Simulation summary

beta-Mn2V2O7 (space group C2/m) | PBE0 | computed band gap 2.0 eV; vs measured: band gap = 1.75 eV (beta, monoclinic thortveitite-like, powder, UV-vis diffuse reflectance)